Calculated properties

trigonal Mg<sub>2</sub>Cd<sub>2</sub>S<sub>3</sub>Te (P3m1) was studied in PBEsol, where its crystal density equals 4.008 g/cm3, its mean nearest-neighbour distance equals 2.522 Å, its cell length a equals 4.189 Å, its c lattice constant equals 13.56 Å and its ⟨d<sub>NN</sub>⟩ (Mg site, 4-fold coordination) equals 2.530 Å.

Sn2CGe (R3m) was studied in PBE, where its crystal density equals 5.880 g/cm3, its mean nearest-neighbour distance equals 2.344 Å, its cell length a equals 3.961 Å, its c lattice constant equals 20.08 Å and its mean distance between the Sn site and its first-shell neighbors equals 2.331 Å.

rhombohedral NiIr<sub>3</sub>Si<sub>4</sub> (R3) was studied in PBEsol, where its crystal density equals 12.17 g/cm3, its mean nearest-neighbour distance equals 2.418 Å, its cell length a equals 6.609 Å, its c lattice constant equals 8.089 Å and its ⟨d<sub>NN</sub>⟩ (Ir site, 13-fold coordination) equals 2.691 Å.

Within PBEsol, tetragonal GeTiO<sub>4</sub> (P-42<sub>1</sub>m) is found to have a crystal density of 5.151 g/cm3, a mean nearest-neighbour distance of 1.905 Å, a cell length a of 4.497 Å, a c lattice constant of 5.883 Å and a ⟨d<sub>NN</sub>⟩ (Ti site, 6-fold coordination) of 1.953 Å.

Within PBE+D3(BJ), orthorhombic CuAlBr<sub>4</sub> (copper(I) tetrabromoaluminate) (Cmmm) is found to have a crystal density of 4.612 g/cm3, a mean nearest-neighbour distance of 2.519 Å, a cell length a of 8.374 Å, a unit-cell parameter b of 9.461 Å, a c lattice constant of 3.727 Å and a mean distance between the Br site and its first-shell neighbors of 2.534 Å.

monoclinic Al<sub>2</sub>Ga<sub>2</sub>N<sub>3</sub>Sb (Pm) was studied in PBEsol, where its crystal density equals 4.771 g/cm3, its mean nearest-neighbour distance equals 1.981 Å, its cell length a equals 5.146 Å, its unit-cell parameter b equals 3.231 Å, its c lattice constant equals 7.483 Å and its β (conventional cell) equals 92.09 degrees.

orthorhombic CrNbP (Pnma) was studied in PBE, where its crystal density equals 7.147 g/cm3, its mean nearest-neighbour distance equals 2.418 Å, its cell length a equals 6.266 Å, its unit-cell parameter b equals 3.535 Å, its c lattice constant equals 7.380 Å and its ⟨d<sub>NN</sub>⟩ (Cr site, 12-fold coordination) equals 2.675 Å. As measured, it has a = 6.228, b = 3.526, c = 7.378 Å (orthorhombic TiNiSi-type, single crystal, 300 K, Pnma setting, single-crystal x-ray diffraction, on the paper's own axes).

cubic Ga<sub>2</sub>RuLi (Fm-3m) was studied in PBE, where its crystal density equals 7.358 g/cm3, its mean nearest-neighbour distance equals 2.627 Å, its cell length a equals 6.068 Å and its ⟨d<sub>NN</sub>⟩ (Ga site, 8-fold coordination) equals 2.627 Å. As measured, it has a = 6.077 Å (diffraction).

SbAlPAs (Pmm2) was studied in PBEsol, where its crystal density equals 4.973 g/cm3, its mean nearest-neighbour distance equals 2.550 Å, its cell length a equals 3.912 Å, its unit-cell parameter b equals 5.270 Å, its c lattice constant equals 4.125 Å and its ⟨d<sub>NN</sub>⟩ (Sb site, 4-fold coordination) equals 2.662 Å.

Within PBE+D3(BJ), Cr2SSe (P4mm) is found to have a crystal density of 5.237 g/cm3, a mean nearest-neighbour distance of 2.324 Å, a cell length a of 3.452 Å, a c lattice constant of 5.720 Å and a ⟨d<sub>NN</sub>⟩ (Cr site, 8-fold coordination) of 2.397 Å.

rhombohedral AgNi (R-3m) was studied in PBEsol, where its crystal density equals 10.21 g/cm3, its mean nearest-neighbour distance equals 2.661 Å, its cell length a equals 2.691 Å, its c lattice constant equals 12.96 Å and its ⟨d<sub>NN</sub>⟩ (Ag site, 12-fold coordination) equals 2.676 Å.

Within r²SCAN, SnSi3O8 (P1) is found to have a crystal density of 2.429 g/cm3, a mean nearest-neighbour distance of 1.642 Å, a cell length a of 5.053 Å, a unit-cell parameter b of 7.211 Å, a c lattice constant of 7.257 Å and a ⟨d<sub>NN</sub>⟩ (Sn site, 4-fold coordination) of 1.936 Å.

tetragonal AlCoAgTi (P4mm) was studied in PBE, where its crystal density equals 6.851 g/cm3, its mean nearest-neighbour distance equals 2.579 Å, its cell length a equals 2.876 Å, its c lattice constant equals 7.083 Å and its ⟨d<sub>NN</sub>⟩ (Ag site, 14-fold coordination) equals 2.981 Å.

cubic ordered Si<sub>0.125</sub>Ge<sub>0.875</sub> (P-43m) ((001) in-plane biaxial strain of -1.5%) was studied in PBE, where its crystal density equals 4.870 g/cm3, its mean nearest-neighbour distance equals 2.442 Å, its shortest bond length from Ge to its first coordination sphere equals 2.426 Å and its longest Ge bond length in the first coordination shell equals 2.470 Å.

Within PBEsol, TlGaSeTe (Pm) is found to have a crystal density of 7.252 g/cm3, a mean nearest-neighbour distance of 2.704 Å, a cell length a of 8.177 Å, a unit-cell parameter b of 6.575 Å, a c lattice constant of 8.189 Å and a β (conventional cell) of 90.87 degrees.

Within PBE, rhombohedral NbZrCN (R3m) is found to have a crystal density of 7.409 g/cm3, a mean nearest-neighbour distance of 2.252 Å, a cell length a of 3.214 Å, a c lattice constant of 15.80 Å and a ⟨d<sub>NN</sub>⟩ (Nb site, 6-fold coordination) of 2.249 Å.